Computed values

## VFe5S8 [Pm], -2.4% biaxial strain in the (001) plane
PBEsol results
volume: 14.3 Å³/atom

## Pb7SnSe8 [Fm-3m], -1% biaxial strain in the (001) plane
r2SCAN results
volume: 28.7 Å³/atom

## Pd8In [I4/mmm]
r2SCAN results
volume: 15.4 Å³/atom

## Ni3N [#182], under biaxial strain of +2% in the (10-10) plane
SevenNet-l3i5 (machine-learned potential) results
volume: 10.0 Å³/atom

## Ni2HfSb [#225]
SevenNet-0 (machine-learned potential) results
volume: 15.4 Å³/atom

## ZrSc8N6 [#148]
PBEsol results
volume: 13.9 Å³/atom

## Pd6Se [#166]
SevenNet-0 (machine-learned potential) results
volume: 15.9 Å³/atom

## Zr2SrBaO6 [#44], under uniaxial strain of +1% in the [100] direction
r2SCAN results
volume: 14.5 Å³/atom

## Cd4S2SeTe [P-4m2]
Stillinger-Weber (force field) results
volume: 27.6 Å³/atom

## fcc Ta
EAM (force field) results
volume: 17.7 Å³/atom
observed: Ta (P-421m): volume = 18.34 Å³/atom (diffraction)

## Al2B4N3As3 [#38]
BEEF-vdW results
volume: 15.6 Å³/atom

## Ag4In3 [I4/mmm], at 5 GPa
MACE-MPA-0 (machine-learned potential) results
volume: 19.3 Å³/atom

## AlAuV2 [#139]
PET-MAD-S 1.6 (machine-learned potential) results
volume: 14.3 Å³/atom

## CuRhMg2O6 [#146], under uniaxial strain of +1% in the [11-20] direction
r2SCAN results
volume: 10.0 Å³/atom

## BiInZr4 [#65]
MACE-MPA-0 (machine-learned potential) results
volume: 22.8 Å³/atom

## Pb2NiCoCa [#131]
MACE-MPA-0 (machine-learned potential) results
volume: 22.6 Å³/atom